Calculated properties

1. Pb2Si3C4Ge (#119), on the lattice of Sn2Si3C4Ge: TM calculated band gap 0.00 eV
2. TaIr (P4/mmm): PET-OMAD-S (machine-learned potential) volume 15.6 Å³ per atom [experimental value: TaIr (Pmma): volume = 15.47 Å³/atom (diffraction)]
3. InGaSeTe (#156), -1.5% biaxial strain in the (0001) plane, other dimensions held: HSE06+D3 calculated band gap 1.04 eV
4. CuC2N2O2 (#2): LDA+U (remark: not the ground state) net magnetic moment 0.14 μB per atom
5. Fe2CoPt2Ni (#99): MS1 net magnetic moment 1.57 μB per atom
6. Cd6HfO8 (Fm-3m): optB88-vdW formation energy -1.70 eV per atom
7. Ca2Cu2PAs (#187), +1.6% uniaxial strain along [1-100]: WC+SOC density of states within about 0.2 eV of the Fermi level 0.143 states/eV per atom
8. ZrMo2O8 (C2/c), -0.75% uniaxial strain along [001]: LC-ωPBE calculated smallest direct gap 9.952 eV
9. VPdPt2 (#123): r²SCAN calculated band gap 0.00 eV
10. SrAuZn3 (#42): PET-OMat-S (machine-learned potential) volume 21.5 Å³ per atom
11. MgPtCuGa (#216): PET-OMAD-S (machine-learned potential) lowest optical phonon at the zone centre (negative if imaginary) 88.52 cm⁻¹
12. AgTi4SnC2 (#187): GGA-PBEsol formation energy -0.67 eV per atom
13. Au4CuAl (#65): GGA-PBEsol resistivity at 300 K 8.1 μΩ cm
14. Ni4NbWAl6 (#12): GGA-PBEsol density of states within about 0.4 eV of the Fermi level 0.586 states/eV per atom, shear modulus (Hill average) 77.27 GPa, Young's modulus (Hill average) 201.0 GPa, Poisson's ratio (Hill average) 0.301, longitudinal speed of sound in a polycrystal 6.210 km/s, transverse speed of sound in a polycrystal 3.315 km/s
15. TiCoGe (#189), -1.2% uniaxial strain along [11-20]: GGA-PBEsol volume 13.2 Å³ per atom
16. BeTe (#164): PBEsol+D3(BJ) calculated band gap 2.47 eV [experimental value: BeTe (F-43m): band gap = 2.8 eV (indirect)]